Calculated properties

| formula | symmetry | case | method | remark | result | lab value |
|---|---|---|---|---|---|---|
| Rb2CuAuC4 | Pmmm | at 1 GPa | r²SCAN | - | atomic volume 24.3 Å³ per atom | - |
| tetragonal BeZn2HgTe4 | P-42m, no. 111 | - | r2SCAN+SOC | doubtful | conduction-band effective mass 0.15 mₑ | - |
| anti-CdI2-type dititanium monoxide | - | - | HISS | - | electronic density of states near the Fermi level (within about 0.2 eV) 0.227 states/eV per atom; mean Fermi speed 5.556 10⁵ m/s | - |
| BaSbAsO6 | P312 | at 8 GPa | r²SCAN | - | atomic volume 13.7 Å³ per atom | - |
| Ba3CaTe4 | Cmmm | -1% biaxial strain in the (001) plane | r²SCAN | - | total energy per atom referenced to zero strain 1.628 meV per atom; average in-plane normal stress (+ tensile, − compressive) -0.643 GPa | - |
| AgBeAs | P63/mmc | - | r²SCAN | - | conduction-band effective mass 0.19 mₑ | - |
| ScTaN2 | R3m | - | r²SCAN | - | electronic density of states near the Fermi level (within about 0.2 eV) 0.028 states/eV per atom | - |
| orthorhombic Cs2Rb3AgO2Te | Pmm2, no. 25 | - | GAM | - | transverse wave speed c_T in a polycrystalline solid 1.218 km s⁻¹; Debye temperature derived from elastic moduli 120.2 K | - |
| tetragonal Mn3Ge | I4/mmm | - | GGA-PBEsol | not the ground state | net spin moment 1.16 μB per atom | saturation moment per atom 0.23 μB (D0_22, 298 K, composition Mn3.4Ge) |
| tetragonal Ir3In2Al | P4/mmm, no. 123 | ε_biax = +3.6% in the (001) plane | r²SCAN | - | lowest Γ-point phonon frequency excluding acoustic modes (imaginary reported as negative) 65.58 1/cm | - |
| orthorhombic Sr2IrNi2 | Immm, no. 71 | - | r²SCAN | - | resistivity ρ at 300 K 22.4 μΩ-cm | - |
| BaSr2O3 | Immm | - | HSE06 | - | atomic volume 19.5 Å³ per atom | - |
| Mn2As | P4/nmm | +3% uniaxial strain along [100], other dimensions held | LDA | - | electronic density of states near the Fermi level (within about 0.2 eV) 1.069 states/eV per atom; spin polarization around the Fermi energy -31.00 %; maximum spin magnetic moment on a single atom 3.275 μB | unstrained Mn2As (P4/nmm): ordered moment 3.5 μB (for Mn, neutron powder diffraction) |
| trigonal Y2Se2Te | P-3m1, no. 164 | - | r2SCAN-L | - | conduction-band effective mass 0.46 mₑ | - |
| tetragonal LiSr2NS | P4/mmm, no. 123 | in the unit cell of LiCa2NS | r²SCAN | - | optical reflectivity at a wavelength of 589 nm 20.09 %; n at 589 nm 2.564; optical constant k at λ = 589 nm 0.366; n at 193 nm 1.990; optical constant k at λ = 193 nm 1.231 | - |
| Cu3VS3Se | R3m | - | revPBE0 | - | calculated E_gap 2.64 eV | - |
| tetragonal MgTi2Sn | P4/mmm, no. 123 | - | LDA | - | electronic density of states near the Fermi level (within about 0.2 eV) 0.977 states/eV per atom; mean Fermi speed 3.058 10⁵ m/s | - |
| monoclinic Lu2PdPtP2 | Cm, no. 8 | - | r²SCAN | - | density ρ 10.92 g/cm3; mean nearest-neighbour (NN) spacing 2.568 angstrom; mean separation ⟨d⟩ between platinum and its 3 closest neighbors 2.357 angstrom; mean separation ⟨d⟩ between palladium and its 3 closest neighbors 2.350 angstrom | - |
| orthorhombic ZnSnN2 | Pna21 | - | GGA-PBEsol | - | highest Γ-point phonon frequency of the simulation cell 646.2 1/cm | - |
| W4Nb3 | I4/mmm | - | r²SCAN | - | lowest Γ-point phonon frequency excluding acoustic modes (imaginary reported as negative) 65.63 1/cm | - |
| trigonal CoTe2 (cobalt ditelluride) | P-3m1, no. 164 | - | r2SCAN+SOC | doubtful | mean Fermi speed 5.423 10⁵ m/s | - |
| monoclinic RhCo3Pt2 | P2/m, no. 10 | - | GGA-PBEsol | - | net spin moment 1.14 μB per atom | - |
| hexagonal LuAu4Sn | P6/mmm, no. 191 | - | PET-OMat-S (machine-learned potential) | - | atomic volume 20.7 Å³ per atom | - |
| C15 YIr2 | - | - | AM05+U | - | calculated E_gap 0.00 eV | band gap 0 eV (a metal, no gap) |
| monoclinic AsSeCl | C2/m, no. 12 | - | optB88-vdW | without LO-TO splitting | highest phonon wavenumber at q = 0 (without LO–TO splitting) 262 1/cm | - |
| trigonal Cd3SeTe2 | P3m1, no. 156 | - | r²SCAN | - | a-axis length 4.539 angstrom; length of lattice vector c 11.11 angstrom; density ρ 5.624 g/cm3; mean nearest-neighbour (NN) spacing 2.746 angstrom | - |
| trigonal Ga3AlAs2Bi2 | P3m1, no. 156 | - | GGA-PBEsol | - | lowest Γ-point phonon frequency excluding acoustic modes (imaginary reported as negative) 23.50 1/cm | - |
| rhombohedral Ba4MgS5 | R-3m, no. 166 | - | mBEEF | - | atomic volume 29.9 Å³ per atom | - |
| trigonal ZrRuI6 | P31m, no. 157 | - | TM | - | conduction-band effective mass 1.31 mₑ | - |
| hexagonal V2W3C2N3 | P-6m2, no. 187 | - | MACE-MPA-0 (machine-learned potential) | - | lowest Γ-point phonon frequency excluding acoustic modes (imaginary reported as negative) 62.79 1/cm | - |
| rhombohedral AuCrS2 | R-3m, no. 166 | ε_biax = +2% in the (10-10) plane | PET-OMat-S (machine-learned potential) | - | highest Γ-point phonon frequency of the simulation cell 384.0 1/cm; total energy per atom referenced to zero strain 9.505 meV per atom; average in-plane normal stress (+ tensile, − compressive) 3.875 GPa | - |
| B3PAsSb | P3m1 | -1.6% uniaxial strain along [0001] | sX-LDA | - | calculated E_g^dir 1.802 eV | - |